{"formula": "HfV2Ga4", "sg": "I4/mmm, tetragonal", "xc": "DFT (r2SCAN)", "mean atomic volume [Å³/atom]": 15.1}
{"formula": "Cd4Hg4Se2TeS5", "sg": "Cm, monoclinic", "xc": "DFT (r2SCAN)", "mean atomic volume [Å³/atom]": 27.8}
{"formula": "KAuSe", "sg": "Cmcm", "measured": "volume = 29.27 Å³/atom (diffraction)", "xc": "PET-OMAD-S (machine-learned potential)", "mean atomic volume [Å³/atom]": 29.1}
{"formula": "GaAl4P4Sb", "sg": "C2, monoclinic", "xc": "GFN1-xTB (tight binding)", "mean atomic volume [Å³/atom]": 22.4}